DFT results

At the MACE-MPA-0 (machine-learned potential) level, BaSrTiNbO6 [Pmmm] shows a formation energy from the elements of -3.09 eV per atom.
At the SevenNet-0+D3(BJ) (machine-learned potential) level, CdHg5Se3S3 [Pm] shows a Voigt–Reuss–Hill shear modulus of 7.39 GPa, a polycrystalline Young's modulus (Hill) of 21.16 GPa, a highest Gamma-point phonon wavenumber of the calculated cell of 257.9 1/cm and an energy relative to the composition-weighted average of CdHg5S6 and CdHg5Se6 in their Pm forms of 2.813 meV/atom.
According to LAK, the Sn3SSe2(10-10) surface [P-3m1] (14.4 Å slab) has a conduction band minimum below the vacuum level of 3.85 eV.
According to PBEsol, the fcc Cu(110) surface (5.1 Å slab) has a surface energy of 1.89 J/m². Measurements on Cu (Fm-3m) find a mean surface energy of 1.75 J/m² (in ultra high vacuum or helium).
At the r²SCAN level, a neutral Sn vacancy in bct Sn [I4/mmm] (32-atom cell, from the pure elements) (remark: doubtful: it includes the strain energy of another functional's geometry) shows a formation energy of -0.09 eV. In the lab, Sn (β, I41/amd) shows a vacancy formation energy of 0.51 eV.
At the MACE-MPA-0 (machine-learned potential) level, GaAlSe3 [R32] shows a formation energy from the elements of -0.57 eV per atom.
According to PBEsol, an atomically thin sheet of CdI2-type PtSe2 (1 ML) has a conduction band minimum below the vacuum level of 4.30 eV.
According to r²SCAN, a substitutional manganese impurity at the titanium site (Mn_Ti) (site 2 of 2) in Ti2HfCN2 [Imm2] (1/10 substitution) has a density of electronic states g(E) within roughly 0.4 eV on either side of the Fermi level of 0.330 states/eV per atom, a spin polarisation in the vicinity of the Fermi level of 6.79 %, a total spin magnetic moment of the cell of 4.537 Bohr magnetons and a largest on-site spin moment of 3.758 Bohr magnetons.
According to PBEsol, Hf2GeSi3N8 [Pm] (remark: doubtful: the cell and its end members may not have kept one structure) has an energy relative to the composition-weighted average of Ge3Si3N8 and Hf3Si3N8 in their Pm forms of -10.20 meV/atom.
At the PBE level, an atomically thin sheet of GeBi2S2Te2 (remark: doubtful) shows a conduction band minimum below the vacuum level of 5.11 eV.
At the PET-MAD-S 1.6+D3(BJ) (machine-learned potential) level, an atomically thin sheet of Ga2SeS [C2/m] (1 ML) shows a formation energy from the elements of -0.71 eV per atom.
According to optB86b-vdW, an atomically thin sheet of C [R-3m] (4-layer-thick film) (remark: without LO-TO splitting) has a maximum zone-center phonon frequency (no LO-TO splitting) of 1570 1/cm.
According to PBEsol, the rutile-type OsO2(001) surface (6.4 Å slab) has a work function Φ of 4.17 eV.
At the PBEsol level, the (111) surface of Fe [Fm-3m] (5.9 Å film) (remark: doubtful) shows a work function Φ of 5.35 eV. In experiments on Fe (Im-3m), the work function is 4.81 eV ((111) face).
According to LDA, LaNiBN [P4/nmm] has a density of electronic states g(E) within roughly 0.4 eV on either side of the Fermi level of 0.378 states/eV per atom.
According to r2SCAN+rVV10, a substitutional cobalt impurity at the copper site (Co_Cu) (12-fold site) in Cu2Sb [P4/nmm] (1-in-16 doping, with -1.5% equibiaxial strain parallel to (001)) (remark: doubtful) has a total spin magnetic moment of the cell of 1.24 Bohr magnetons and a largest on-site spin moment of 1.329 Bohr magnetons.